Computed values

We ran r²SCAN on Ca2ZrSnS6 [P21/c] (+1.6% biaxial strain in the (001) plane, other dimensions held) and found that its computed VBM–CBM gap is 0.9 eV.

We ran HSE on Cu2SrSnSe4 [I-42m] and found that its computed VBM–CBM gap is 1.0 eV.

When MnFeGe [P6₃/mmc, hexagonal] (at 3 GPa) is calculated with PBEsol+SOC, the computed VBM–CBM gap is 0.0 eV.

We ran HSE12s on MnSiAl₂ [I4/mmm, tetragonal] and found that its computed VBM–CBM gap is 0.0 eV.

When NiPdSn₂ [P2₁/m, monoclinic] is calculated with HSE, the computed VBM–CBM gap is 0.0 eV.

When La₃Pt₂CuIn₃ [P6̄2m, hexagonal] (+4.5% [0001]/[11̄00] shear strain) is calculated with GGA-PBEsol, the computed VBM–CBM gap is 0.0 eV.

We ran HSE06@PBE on Ba2YNbO6 [Fm-3m] (+0.5% uniaxial strain along [111]) and found that its computed VBM–CBM gap is 4.9 eV. Measurements on unstrained Ba2YNbO6 (Fm-3m) find a band gap of 3.8 eV (powder, diffuse reflectance).

When CdAlNO [Pmc2₁, orthorhombic] (constrained to the ZnAlNO lattice) is calculated with HSE, the computed VBM–CBM gap is 2.5 eV.

We ran DFT-LDA on Pt4Rh [I4/m] and found that its computed VBM–CBM gap is 0.0 eV.

We ran PBEsol+DMFT on PbCuO₂ [Cmmm, orthorhombic] and found that its computed VBM–CBM gap is 1.2 eV.

When Fe₃B [Pnma, orthorhombic] is calculated with HISS, the computed VBM–CBM gap is 0.0 eV.

We ran vdW-DF-cx on Nb2Ir3Zn [P4/mmm] and found that its computed VBM–CBM gap is 0.0 eV.

When C4H6AuF6N2P [Pa-3] is calculated with HISS+SOC, the computed VBM–CBM gap is 6.0 eV.

We ran HSE on MgHg₂WN₄ [I4̄2m, tetragonal] and found that its computed VBM–CBM gap is 1.1 eV.

When W2MoCo2Ni7 [C2/m] (-3% biaxial strain in the (010) plane) is calculated with HSE12s, the computed VBM–CBM gap is 0.0 eV.

We ran MS0 on YAg₂Sb [P6₃/mmc, hexagonal] (constrained to the YPd₂Sb lattice) and found that its computed VBM–CBM gap is 0.0 eV.

When wolframite-type MgWO₄ (uniaxially strained by -1.5% along [010]) is calculated with HSE, the computed VBM–CBM gap is 4.9 eV. Experiment gives MgWO4 (P2/c) an optical gap of 4.17 eV (at an unstated temperature, by ultraviolet–visible spectroscopy, on a sample made by solid-state reaction).

We ran DD-r²SCANH on LaGaN₂ [P3₁21, trigonal] and found that its computed VBM–CBM gap is 4.0 eV.

We ran HSE on FeCo₄Ni₈ [C2/m, monoclinic] (at 4 GPa) and found that its computed VBM–CBM gap is 0.0 eV.

When CrMnPt₄Al₂ [P4mm, tetragonal] is calculated with PBEsol+DMFT, the computed VBM–CBM gap is 0.0 eV.

When Ta4SnC2Se [P-6m2] (+3% uniaxial strain along [1-100]) is calculated with r²SCAN, the computed VBM–CBM gap is 0.0 eV.

When Sb₃AuO₆ [P2/m, monoclinic] is calculated with GGA-PBEsol, the computed VBM–CBM gap is 0.3 eV.

When BiNi₂GaO₆ [R3, rhombohedral] ((112̄0) in-plane biaxial strain of -3.6%, no out-of-plane cell relaxation) is calculated with HSE, the computed VBM–CBM gap is 1.1 eV.

When Nb₃TeSe [Cmcm, orthorhombic] is calculated with DFT-LDA, the computed VBM–CBM gap is 0.0 eV.